Simulation summary

CdP4 (space group P21/c, #14) by rVV10 => V/N 21.4 Å3/atom; vs experiment: volume = 20.67 Å³/atom (diffraction)
BiErO9W2 (space group Pnma, #62) by revTPSS => V/N 13.7 Å3/atom; vs experiment: volume = 13.79 Å³/atom (293 K, diffraction)
kesterite Cu2ZnGeS4 (space group I-4) by AM05 => V/N 18.3 Å3/atom
zinc-blende BeSe by r2SCAN => V/N 17.2 Å3/atom
MnPS3 (space group C2/m) by HSEsol => V/N 21.0 Å3/atom
o-BH4Li by r2SCAN0 => V/N 8.5 Å3/atom
Ti2CS (space group P63/mmc) by vdW-DF3-opt2 => V/N 12.3 Å3/atom; vs experiment: volume = 12.49 Å³/atom (diffraction)
KO3V (space group Pbcm, #57) by LDA => V/N 14.4 Å3/atom; vs experiment: volume = 15.87 Å³/atom (diffraction)
K2Te (space group Fm-3m) by r2SCAN0 => V/N 45.3 Å3/atom; vs experiment: volume = 45.15 Å³/atom (diffraction)
CuF (space group F-43m) by AM05 => V/N 13.8 Å3/atom
hexagonal B2Hf by PBEsol => V/N 9.7 Å3/atom; vs experiment: volume = 9.90 Å³/atom (diffraction)
CrB-type BNi by optB88-vdW => V/N 8.1 Å3/atom; vs experiment: volume = 8.02 Å³/atom (diffraction)
CsCl-type AgLa by rev-vdW-DF2 => V/N 27.2 Å3/atom; vs experiment: volume = 26.58 Å³/atom (diffraction)
B1 BrLi by r2SCANh => V/N 20.6 Å3/atom; vs experiment: volume = 20.81 Å³/atom (diffraction)
LiZnP (space group F-43m) by BLYP => V/N 16.7 Å3/atom; vs experiment: volume = 16.08 Å³/atom (diffraction)
Bi12O20Ti (space group I23, #197) by PBEsol => V/N 15.8 Å3/atom; vs experiment: volume = 16.09 Å³/atom (293 K, diffraction)